formula, space group, system, functional, remark, result, observed
Ta2NaKO6, Fm-3m, "Ca at the Na position, 1 in 4", HSE06, -, calculated maximum bandgap in the neighbourhood of the Fermi energy 3.664 eV; calculated highest occupied to lowest unoccupied eigenvalue gap 0.000 eV, -
Ga2PAs, -, "(0001) film, about 13 Å thick, with In for the outermost Ga", WC, -, WF 4.65 eV, -
(110)-oriented Zn2CdRb2O4 surface, C2/m, 6.5 Å film, PBEsol, -, ionization energy 4.09 eV, -
TaZn8, I4/mmm, "(100) surface, 8.2 Å film", HSE06, doubtful: it includes the strain energy of another functional's geometry, surface energy σ 0.88 J/m^2, -
Cu4Sc3Y, P4/mmm, "neutral Y-on-Sc antisite defect (site 1 of 3), 32-atom cell", BEEF-vdW, -, electronic DOS in a window of about ±0.4 eV centered on the Fermi energy 0.844 states/eV per atom, -
Na2LiPSe4, I-4, "(100) surface, 7.1 Å film", PBEsol+D3(BJ), -, calculated Eg (direct) 1.947 eV, -
InCoMn2, F-43m, "Pb at the In position, 1 in 8", PBEsol, doubtful, lattice parameter a 5.975 Å; average distance from the dopant site to its 8 nearest neighbors 2.610 Å; ΔV_atom/V_atom 0.750 %, -
Sc2Au2Zn3, -, "(100) film, about 9 Å thick (on the ordered crystal's own axes), with Pt for the outermost Au", HSE06, -, electronic DOS in a window of about ±0.2 eV centered on the Fermi energy 0.382 states/eV per atom, -
Rb2AlGaSe3S, P1, -, LAK, -, average volume per atom 31.5 Å³ per atom, -
Mn2GeI6, P-31m, "two-dimensional (2D) nanosheet, 2 layers", PBEsol+DMFT, not the ground state, largest persistent d-electron local moment in the paramagnet 4.876 Bohr magnetons; max. instantaneous d moment 4.889 Bohr magnetons, -
Y8C2Bi3Sb, Amm2, -, MACE-MPA-0 (machine-learned potential), -, ΔHf -0.73 eV atom⁻¹, -
Ga7PSb6, P1, "neutral Ga vacancy (site 1 of 7), 28-atom cell, from the pure elements", MACE-MPA-0 (machine-learned potential), -, formation energy E_f 1.61 eV, -
Ga3RhY2, -, "film with its surfaces parallel to the (10-10) planes, about 14 Å thick (on the ordered crystal's own axes), with In for the outermost Ga", PBEsol, -, WF 3.30 eV, -
(110)-oriented rock-salt indium arsenide surface, -, 16.0 Å film, vdW-DF-cx, -, electronic DOS in a window of about ±0.2 eV centered on the Fermi energy 0.605 states/eV per atom, -
Rb2HOCl, P21/m, "(010) surface, 8.8 Å film", HSE06, -, ionization energy 5.88 eV, -
(100)-oriented Sn3RuY surface, I4mm, 4.7 Å film, PBEsol, -, calculated E_gap 0.00 eV, -
Ti4HfC2N3, R3m, "S at the C position (next to 6 Ti), 1 in 8", HSE06, -, electronic DOS in a window of about ±0.4 eV centered on the Fermi energy 0.259 states/eV per atom, -
Tl2Sn2S3, C2/c, "neutral Sn vacancy, 28-atom cell, from the pure elements", HSE06, doubtful: it includes the strain energy of another functional's geometry, formation energy E_f 1.26 eV, -
(110)-oriented FeMnTa2 surface, P4/mmm, 8.6 Å film, MGGAC, -, total magnetic moment per atom 0.57 μB per atom, -
Mo4HfSc, F-43m, "Nb at the Mo position, 1 in 16", r2SCAN+SOC, -, electronic DOS in a window of about ±0.4 eV centered on the Fermi energy 0.846 states/eV per atom, -
VNbO5, P-1, -, r²SCAN, -, average volume per atom 13.0 Å³ per atom, -
Ga2Fe12SiGe, I4/mmm, -, r²SCAN, -, total magnetic moment per atom 1.71 μB per atom, -
In4Ni2MgCa, Amm2, "Cd at the Ca position, 1 in 4", r²SCAN, -, electronic DOS in a window of about ±0.4 eV centered on the Fermi energy 0.413 states/eV per atom, -
CuPd2Sr2Ge3, Pm, -, PET-OMat-S (machine-learned potential), -, average volume per atom 21.5 Å³ per atom, -
Sr3GeO5, P-43m, -, HISS, -, calculated maximum bandgap in the neighbourhood of the Fermi energy 4.554 eV; calculated highest occupied to lowest unoccupied eigenvalue gap 4.554 eV, -
Zn2Pd2La, Fmmm, -, MACE-MPA-0 (machine-learned potential), -, elastic stiffness coefficient c44 22.71 GPa; Poisson's ratio νH in the Hill approximation 0.388; longitudinal sound velocity vl (polycrystalline) 3.549 km/s; isotropic aggregate VS 1.516 km/s; ΘD (elastic) 188.3 K, -
(010)-oriented TiIn2F6 surface, C2/m, 11.3 Å film, r²SCAN, -, calculated Eg (direct) 1.599 eV, -
Pb2Li2S3, C2/m, -, HSE06, -, Hill shear modulus 19.23 GPa; Young's modulus (Voigt–Reuss–Hill average) 46.81 GPa; Poisson's ratio νH in the Hill approximation 0.217; longitudinal sound velocity vl (polycrystalline) 3.152 km/s; isotropic aggregate VS 1.894 km/s; ΘD (elastic) 218.6 K, -
Fe12Nb3Ta, Im-3m, -, OFR2, doubtful: it includes the strain energy of another functional's geometry, ΔHf 0.04 eV atom⁻¹, -
(010)-oriented Zr2O surface, Pnnm, 8.5 Å film, r²SCAN, -, WF 3.80 eV, -
Pb3S2Te, C2/m, -, HSE12s, -, calculated E_gap 0.61 eV, -
TiO2 (titanium dioxide), P6_222, -, revTPSS, -, average volume per atom 20.2 Å³ per atom, "TiO2 (P42/mnm): volume 10.39 Å³/atom (300 K, diffraction)"